With r2SCAN+rVV10, we obtain for WAs2Te2 [R3m] a bulk modulus of 35 GPa.
Calculations on CaHfNi2Sb2 [I-42d] with DFT-HSE06 yield a computed band gap of 0.51 eV.
Calculations on CaMo2O4 [P-1] with DFT-HSE06 yield a computed least direct gap of 1.97 eV, a density of 5.85 g/cm³ and an energy above competing phases of -6 meV/atom.
Calculations on alpha-aluminum(III) oxide [R-3c] with DFT-r2SCAN yield a share of the positive part of the expansion at 300 K that modes with a negative Grüneisen parameter cancel, by r2SCAN of 0.00 % and a mean linear thermal expansion at 300 K in the full quasi-harmonic approximation by r2SCAN of 5.7 10⁻⁶/K. Experiment gives Al2O3 (R-3c) a linear thermal expansion coefficient of 6.5 10⁻⁶/K (sapphire, single crystal).
Calculations on Nb3W [Pmma] with DFT-r2SCAN yield a shear modulus of 36 GPa and a Young's modulus of 101 GPa.
With DFT-r2SCAN, we obtain for CoNi3Be5 [P-31m] (remark: the magnetic order is undecided) a net moment of 0.00 μB per atom.
Calculations on Ti2Nb3Co4CuGe5 [Pnma] with DFT-r2SCAN yield an energy of formation of -0.46 eV per atom.
With r2SCAN+rVV10, we obtain for the (10-13) face of NF3 (trifluoramine) [P63mc] a surface energy of 0.09 J/m².
With DFT-HSE06, we obtain for Li2AuAlAs2 [Pna21] an energy of formation of -0.57 eV per atom.
Calculations on clinopyroxene-type lithium metavanadate with r2SCAN+rVV10 yield a density of 3.10 g/cm³, an energy above competing phases of 14 meV/atom and a cohesive energy of 5.57 eV/atom. In the lab, it shows a density of 3.0005 g/cm³ (monoclinic).
Calculations on arsenopyrite-type RuAsS with r2SCAN+rVV10 yield a net moment of 0.00 μB per atom.
Calculations on the (111) surface of Cd2Se3S [Cm] with r2SCAN+rVV10 yield a surface energy of 0.36 J/m².
Calculations on the (111) surface of Cu2Be7SnTe10 [P-421m] with DFT-r2SCAN (remark: may be polar) yield a surface energy of 0.41 J/m².
With r2SCAN's bands fitted to HSE06's (with spin-orbit coupling), we obtain for Pt4SnGe3Te4 [R3] (temperature: 300, bands: hse06, carriers: holes, doping: 19) a band gap of the bands used, in HSE06 with spin-orbit coupling of 0.40 eV.
With r2SCAN+rVV10, we obtain for HgGe4Te5 [P3m1] an energy of formation of -0.04 eV per atom.
Calculations on BaSi2PN5 [P212121] with DFT-HSE06 yield a computed least direct gap of 5.21 eV.
Calculations on the (11-21) face of Al6TeO12 [P-31c] with DFT-r2SCAN yield a surface energy of 1.82 J/m².
With DFT-r2SCAN, we obtain for L10 NiZn a density of 8.90 g/cm³, an energy above competing phases of -50 meV/atom, a cohesive energy of 3.29 eV/atom and a states at Fermi level of 0.27 per eV per atom.
With DFT-r2SCAN, we obtain for the (101) face of Bi8TiF6 [P4/nmm] an ionization potential of 4.87 eV.
Calculations on Zn13Sb10 [C2] (temperature: 600, bands: hse06, doping: 19) with Boltzmann transport at a constant relaxation time (r2SCAN's bands fitted to HSE06's, with spin-orbit coupling) yield a Seebeck coefficient with 10¹⁹ electrons per cm³ at 600 K from the bands alone of -374 μV/K, a conductivity mass with 10¹⁹ electrons per cm³ at 600 K of 0.31 mₑ, a complexity factor with 10¹⁹ electrons per cm³ at 600 K of 5.1, a peak power factor with electrons at 600 K for 10 fs of 37.7 μW/(cm K²), a peak power factor with electrons at 600 K for 10 fs along the best axis of 63.8 μW/(cm K²) and a ratio of the best axis's peak power factor with electrons at 600 K to the worst axis's at that doping of 3.4.
Calculations on ErHg2Cd [Fm-3m] with DFT-r2SCAN yield a phonon-limited resistivity at 300 K along the best direction in r2SCAN of 12.24 μΩ cm, a ratio of the highest to the lowest resistivity by direction in r2SCAN of 1.00, a phonon-limited resistivity at 77 K by Ziman's formula in r2SCAN of 2.79 μΩ cm, a rise of the phonon-limited resistivity with temperature at 300 K in r2SCAN of 0.339 % per K, a Drude lifetime of the electrons at 300 K in r2SCAN of 10.4 fs and a plasma energy in r2SCAN of 6.21 eV.
With DFT-HSE06, we obtain for KNaAl2Sb8 [Pmn21] a computed band gap of 0.69 eV.
Calculations on BaMg2Sb2 [P-3m1] (temperature: 300, bands: hse06, carriers: electrons, doping: 19) with AMSET (r2SCAN's bands fitted to HSE06's, with spin-orbit coupling) yield a Seebeck coefficient with 10¹⁹ electrons per cm³ at 300 K by AMSET of -311 μV/K, a peak power factor with electrons at 300 K by AMSET of 40.6 μW/(cm K²), a peak power factor with electrons at 300 K by AMSET along the best axis of 56.0 μW/(cm K²), a ratio of the best axis's peak power factor with electrons at 300 K by AMSET to the worst axis's at that doping of 5.8 and a peak figure of merit with electrons at 300 K for an assumed lattice of 0.71.
With Boltzmann equation in PET-MAD, on a structure that the potential relaxed and DFT didn't, we obtain for MgSnN2 (magnesium tin nitride) [I-42d] (temperature: 300) a mean lattice thermal conductivity at 300 K by the Boltzmann equation in a learned potential of 49.12 W/(m K), a lattice thermal conductivity in its best direction at 300 K by the Boltzmann equation in a learned potential of 53.17 W/(m K), a lattice thermal conductivity in its worst direction at 300 K by the Boltzmann equation in a learned potential of 47.09 W/(m K), a ratio of the best direction's lattice thermal conductivity to the worst's at 300 K by the Boltzmann equation in a learned potential of 1.13, a mean lattice thermal conductivity with one isotope of each element at 300 K by the Boltzmann equation in a learned potential of 55.07 W/(m K) and a mean width of the phonons, as a share of their frequency, at 300 K by the Boltzmann equation in a learned potential of 0.34 %.
Calculations on SrCdSeS [R3m] with r2SCAN with the gap of HSE06, with independent particles yield a highest principal long-wave refractive index of 2.45 and an energy of the single oscillator that stands for its dispersion of 6.1 eV.
Calculations on Cd2Ni3O8 [C2/m] (temperature: 300) with r2SCAN+U+rVV10 yield a lattice thermal conductivity in its best direction at 300 K by the Boltzmann equation in r2SCAN+U of 15.76 W/(m K), a mean lattice thermal conductivity with one isotope of each element at 300 K by the Boltzmann equation in r2SCAN+U of 13.74 W/(m K), a share of the heat-carrying phonons' scattering that is by four-phonon collisions at 300 K by the Boltzmann equation in r2SCAN+U of 3.6 %, a free path beyond which half of the heat is carried at 300 K by the Boltzmann equation in r2SCAN+U of 82.1 nm, a lattice thermal conductivity along a at 300 K by the Boltzmann equation in r2SCAN+U of 12.06 W/(m K) and a lattice thermal conductivity along b at 300 K by the Boltzmann equation in r2SCAN+U of 13.00 W/(m K).
Calculations on CoTiSe [R3m] with DFT-r2SCAN yield an energy of formation of -0.43 eV per atom.
With r2SCAN+rVV10, we obtain for CaAl2Sb2 [R-3m] a shear modulus of 31 GPa and a Young's modulus of 78 GPa.
With r2SCAN+rVV10, we obtain for sulvanite (Cu3VS4) (temperature: 300, grain: 50) a lattice thermal conductivity in its best direction at 300 K by the Boltzmann equation in r2SCAN of 10.85 W/(m K), a mean lattice thermal conductivity with one isotope of each element at 300 K by the Boltzmann equation in r2SCAN of 10.97 W/(m K), a share of the heat-carrying phonons' scattering that is by four-phonon collisions at 300 K by the Boltzmann equation in r2SCAN of 13.6 %, a free path beyond which half of the heat is carried at 300 K by the Boltzmann equation in r2SCAN of 171.9 nm, a lattice thermal conductivity along a at 300 K by the Boltzmann equation in r2SCAN of 10.85 W/(m K) and a lattice thermal conductivity along b at 300 K by the Boltzmann equation in r2SCAN of 10.85 W/(m K).
With G0W0 from r2SCAN, we obtain for Ni3SeS2 [Imm2] (start: r²SCAN) a lifetime of electrons at 2 eV by G0W0 of 1.7 fs, an inelastic mean free path of electrons at 2 eV by G0W0 of 0.6 nm, a lifetime of holes at 2 eV by G0W0 of 2.5 fs, an inelastic mean free path of holes at 2 eV by G0W0 of 0.2 nm and an inelastic mean free path of electrons at 5 eV by G0W0 of 1.7 nm.
Calculations on 3R-CuRhO2 with r2SCAN+rVV10 yield a volume of 11.6 Å³ per atom. Measurements on it find a volume of 11.71 Å³/atom (diffraction).
Calculations on AgScSe2 [P-3m1] (temperature: 300, carriers: holes, doping: 19) with AMSET, without screening, in r2SCAN yield a mobility of holes at 300 K by AMSET of 69 cm²/(V s), a Seebeck coefficient with 10¹⁹ holes per cm³ at 300 K by AMSET of 239 μV/K and a peak power factor with holes at 300 K by AMSET of 7.4 μW/(cm K²).